{"compound": "Sn2GeSi", "space_group": "R3m", "system": "(11-20) surface, 4.3 Å film, hydrogen-capped", "method": "RPBE", "ionization energy [eV]": 4.9}
{"compound": "SnC", "system": "sheet", "method": "DFT-PBEsol", "ionization energy [eV]": 4.6}
{"compound": "Cd2ZnSeTe2", "space_group": "No. 156", "system": "(11-20) surface plane, film 6.6 angstroms in thickness", "method": "DFT-PBEsol", "ionization energy [eV]": 5.4}
{"compound": "Mg2CdHg2S2Te3", "space_group": "Cm", "system": "(010) surface, 8.7 Å film", "method": "DFT (LDA)", "ionization energy [eV]": 5.8}
{"compound": "B1 magnesium oxide", "system": "(0 0 1) surface plane, film 6.3 angstroms in thickness", "method": "PBE0@PBE", "ionization energy [eV]": 6.9, "experimental value": "MgO (Fm-3m): ionisation energy = 6.7 eV (MIES)"}
{"compound": "HfSiC2", "space_group": "No. 160", "system": "(11-20) surface plane, film 9.9 angstroms in thickness", "method": "DFT-r2SCAN", "ionization energy [eV]": 3.8}
{"compound": "InGaAlBSb4", "space_group": "No. 8", "system": "(0 1 0) surface plane, film 8.5 angstroms in thickness", "method": "DFT-PBE", "ionization energy [eV]": 4.8}
{"compound": "NiClI", "space_group": "No. 160", "system": "two-dimensional crystal, 1L", "method": "PBE+D3(BJ)", "remark": "doubtful", "ionization energy [eV]": 4.9}
{"compound": "monoclinic AlGaO3", "system": "(1 0 0) surface plane, film 17.7 angstroms in thickness", "method": "DFT-PBEsol", "ionization energy [eV]": 7.1}
{"compound": "SnSSe", "space_group": "P2/m", "system": "sheet, 2 layers", "method": "PBEsol+D3", "ionization energy [eV]": 6.0}
{"compound": "lithium aluminum hydride", "space_group": "No. 215", "system": "(1 1 0) surface plane, film 8.5 angstroms in thickness", "method": "DFT-PBEsol", "ionization energy [eV]": 6.6}
{"compound": "zinc-blende CdTe", "space_group": "F-43m", "system": "(110) surface, 11.7 Å film", "method": "DFT-PBE", "ionization energy [eV]": 5.3, "experimental value": "ionisation energy = 5.8 eV ((110) face)"}
{"compound": "cuprite cuprous oxide", "system": "(1 1 1) surface plane, film 10.0 angstroms in thickness", "method": "DFT-PBE", "ionization energy [eV]": 4.8, "experimental value": "ionisation energy = 5.78 eV ((111) face, 90 K, 6 eV laser photoemission)"}
{"compound": "indium monotelluride", "space_group": "No. 160", "system": "two-dimensional crystal, 1L", "method": "DFT (LDA)", "ionization energy [eV]": 5.6}
{"compound": "InGaAlSb3", "space_group": "Imm2", "system": "(100) surface, 8.9 Å film", "method": "PBEsol+D3", "ionization energy [eV]": 4.5}
{"compound": "TiO2(B)", "space_group": "C2/m", "system": "(001) surface, 12.7 Å film", "method": "DFT-PBE", "ionization energy [eV]": 6.9, "experimental value": "TiO2 (P42/mnm): ionisation energy = 7.36 eV (single crystal, (001) face, photoelectron spectroscopy)"}
{"compound": "rhombohedral lithium niobate", "space_group": "No. 161", "system": "(11-20) surface plane, film 7.7 angstroms in thickness", "method": "DFT-PBEsol", "ionization energy [eV]": 7.2}
{"compound": "In4GaAlN6", "space_group": "No. 8", "system": "(0 1 0) surface plane, film 5.1 angstroms in thickness", "method": "DFT-PBEsol", "ionization energy [eV]": 4.9}
{"compound": "kawazulite (Bi2Te2Se)", "system": "two-dimensional crystal, 3 monolayers", "method": "HSEsol", "ionization energy [eV]": 5.5}
{"compound": "wurtzite gallium arsenide", "space_group": "No. 186", "system": "(11-20) surface plane, film 4.1 angstroms in thickness", "method": "DFT-PBE", "ionization energy [eV]": 5.5, "experimental value": "GaAs (F-43m): ionisation energy = 5.5 eV (photoemission threshold)"}
{"compound": "MgZnO2", "space_group": "No. 156", "system": "(11-20) surface plane, film 9.8 angstroms in thickness", "method": "DFT-PBEsol", "ionization energy [eV]": 5.8}
{"compound": "2H-WS2", "space_group": "P63/mmc", "system": "sheet, 5 layers", "method": "rev-vdW-DF2", "ionization energy [eV]": 5.4, "experimental value": "WS2 (R3m): ionisation energy = 5.74 eV (film, 1 layer)"}
{"compound": "GaInAsBi", "space_group": "R3m", "system": "(11-20) surface, 8.9 Å film", "method": "DFT-PBEsol", "ionization energy [eV]": 4.4}
{"compound": "CuPt-ordered InGaSb2", "space_group": "No. 160", "system": "(11-20) surface plane, film 8.9 angstroms in thickness", "method": "DFT-PBEsol", "ionization energy [eV]": 4.6}
{"compound": "Pb2STe", "space_group": "R-3m", "system": "(11-20) surface, 4.4 Å film", "method": "DFT (LDA)", "ionization energy [eV]": 4.9}
{"compound": "Mg5S3Se2", "space_group": "No. 160", "system": "(11-20) surface plane, film 4.1 angstroms in thickness", "method": "DFT-PBE", "ionization energy [eV]": 6.2}
{"compound": "gold(I) bromide", "system": "Te_{Br} center in a sheet, doped with 5.56% tellurium", "method": "DFT-PBEsol", "remark": "doubtful: the cells may differ in a second way, such as a distortion that only some of them made, so their differences needn't come from the stated change", "ionization energy [eV]": 5.2}
{"compound": "gallium antimonide", "system": "slab cut parallel to the (110) plane, t ≈ 9 Å, outermost Sb atoms replaced with As", "method": "DFT-PBEsol", "ionization energy [eV]": 4.7}
{"compound": "rock-salt PbSe", "space_group": "Fm-3m", "system": "(110) surface, 13.2 Å film", "method": "DFT-PBE", "ionization energy [eV]": 4.7}
{"compound": "MoSTe", "system": "two-dimensional crystal", "method": "DFT-PBEsol", "remark": "doubtful", "ionization energy [eV]": 5.9}
{"compound": "Sn2S3Se", "space_group": "No. 6", "system": "two-dimensional crystal, 4 monolayers", "method": "DFT (LDA)", "remark": "doubtful", "ionization energy [eV]": 6.5}
{"compound": "GaAlSb2", "space_group": "No. 160", "system": "(11-20) surface plane, film 8.8 angstroms in thickness", "method": "DFT (LDA)", "ionization energy [eV]": 4.8}